First-principles data

Crystal	Space group	Case	measured	Theory	Remark	Result
LiBrF₂	R3̄m, no. 166	-	-	r²SCAN-L	-	volume per atom 15.0 Å³/atom
NiSbSe	Pmn2₁, no. 31	lattice fixed to that of CuSbSe	-	r2SCAN meta-GGA	-	avg. NN distance rNN 2.578 Å; average distance from the Ni site to its 6 nearest neighbors 2.591 Å
In3GaTe2Se2	R3m	-	-	HSE06+D3(BJ)	-	enthalpy of formation -0.44 eV atom⁻¹
Ni2Sn3	P-3m1	-	-	r2SCAN meta-GGA	-	D(E) averaged from about 0.2 eV below to about 0.2 eV above EF 0.512 states/eV per atom; polarization-averaged intraband plasma energy 6.699 eV; in-plane Drude plasma frequency 6.668 eV; Drude ħω_p (c-axis component) 6.761 eV; direction-averaged ρλ 9.229 10⁻¹⁶ Ω m²; basal-plane ρλ 9.552 10⁻¹⁶ Ω m²
HgMoO4	C2/c	+1.2% biaxial strain in the (100) plane	-	DD-RSH-CAM	-	calculated band gap 4.59 eV
CuSnO2	P63/mmc	-	-	BLYP	-	magnetic moment per atom 0.29 μB/atom
Al₃P₂As	I4̄m2, no. 119	+3% biaxial strain parallel to (001), zero out-of-plane strain	-	GGA-PBEsol	-	E(ε) − E(0) 20.48 meV per atom; avg. in-plane stress (+ = tension) 4.873 GPa
LaAuO3	Ama2	-	LaAuO3 (Pbcm): volume 15.02 Å³/atom (diffraction)	GGA-PBEsol	-	volume per atom 14.8 Å³/atom
Pb₃Si₄Ge₇	R3m, no. 160	lattice fixed to that of Sn₃Si₄Ge₇	-	DFT-LDA	-	D(E) averaged from about 0.4 eV below to about 0.4 eV above EF 0.128 states/eV per atom
AlNaPH	P6₃mc, no. 186	-	-	AM05	-	volume per atom 17.5 Å³/atom
BeCdSSe	P4̄m2, no. 115	-	-	GGA-PBEsol	-	enthalpy of formation -0.70 eV atom⁻¹
Mg2Cd3ZnSe6	P-4m2	-	-	GGA-PBEsol	without LO-TO splitting	maximum zone-center phonon frequency (no LO-TO splitting) 320 cm-1
Mo₂TiTa₃	P4/mmm, no. 123	-	-	SCAN	-	D(E) averaged from about 0.2 eV below to about 0.2 eV above EF 1.069 states/eV per atom
ordered NbAs₀.₅P₀.₅	Pc, no. 7	+3.6% [100]/[010] shear strain	-	B3LYP	-	E(ε) − E(0) 6.018 meV per atom; tangential stress 3.101 GPa
ordered Mg₀.₂₅Zn₀.₇₅SiAs₂	P1, no. 1	-	-	GGA-PBEsol	-	bulk modulus K 71 GPa
Sc₅Y₃Sr₄O₁₆	Pm, no. 6	-	-	r2SCAN meta-GGA	-	volume per atom 13.3 Å³/atom
Sn₂Pb₃MgTe₆	C2/m, no. 12	at a pressure of 8 GPa	-	r2SCAN meta-GGA	-	calculated band gap 0.42 eV
half-Heusler CoVGe	-	-	-	GGA-PBEsol	-	min. optical phonon freq. at Γ (imag. as negative) 256.4 cm-1; double refraction (ne − no) 0.000
Zn₄OTe₃	P4̄3m, no. 215	-	-	r²SCAN+SOC	-	volume per atom 23.5 Å³/atom
Li₂TeSeO₆F₂	Cm, no. 8	-	-	DFT-LDA	doubtful	orientationally averaged effective hole mass (harmonic average) 5.834 m_e
SrSb₂HfO₆	R3, no. 146	-	-	HISS	doubtful	bulk modulus K 63 GPa
Ta2Mn	P21/m	-	-	HISS	without LO-TO splitting	maximum zone-center phonon frequency (no LO-TO splitting) 274 cm-1
SnIrCa	P4/nmm, no. 129	-	-	HSE06 hybrid DFT	-	volume per atom 23.1 Å³/atom
ordered NiTe₀.₂₅S₀.₇₅	Pm, no. 6	+1.5% uniaxial deformation along [100]	-	rVV10	-	volume per atom 18.1 Å³/atom
WTa₂Si₂	P4/mbm, no. 127	-	-	GGA-PBEsol	-	min. optical phonon freq. at Γ (imag. as negative) 93.93 cm-1; ab-plane electron-phonon resistivity at 300 K 37.14 micro-ohm cm; e-ph resistivity at 300 K (I ∥ c) 55.12 micro-ohm cm; λ 0.644; electronic mean free path at T = 300 K 3.482 nm
Ge₂BO₃Br	P321, no. 150	-	-	r2SCAN meta-GGA	-	min. optical phonon freq. at Γ (imag. as negative) 68.96 cm-1; directionally averaged lattice thermal conductivity κL at 300 K 1.234 W/(m K); κ_lat ⊥ c at 300 K 1.407 W/(m K); c-axis κ_lat at 300 K 0.888 W/(m K); orientation-averaged phonon thermal conductivity at 300 K for isotopically pure material 1.276 W/(m K)
GaAgSi₅	P4/mmm, no. 123	-	-	HSE06 hybrid DFT	-	enthalpy of formation 0.56 eV atom⁻¹
CaBa₂SeO₆	Fm3̄m, no. 225	-	-	evGW0@PBEsol	-	calculated minimum direct band gap 5.110 eV
AgCu₅Si	P4/mmm, no. 123	lattice fixed to that of Pd₅AgSi	-	HSE06 hybrid DFT	-	D(E) averaged from about 0.2 eV below to about 0.2 eV above EF 0.344 states/eV per atom
InY₅N₆	P2/m, no. 10	-	-	GGA-PBEsol	-	polycrystalline shear wave velocity 4.168 km/s; Debye characteristic temperature from elastic data 569.9 K
RuCrTa₂	P4/mmm, no. 123	-	-	GGA-PBEsol	-	min. optical phonon freq. at Γ (imag. as negative) 99.53 cm-1
Na₂KH₃F₆	C2/m, no. 12	-	-	r²SCAN+D4	-	static dielectric constant κ 5.6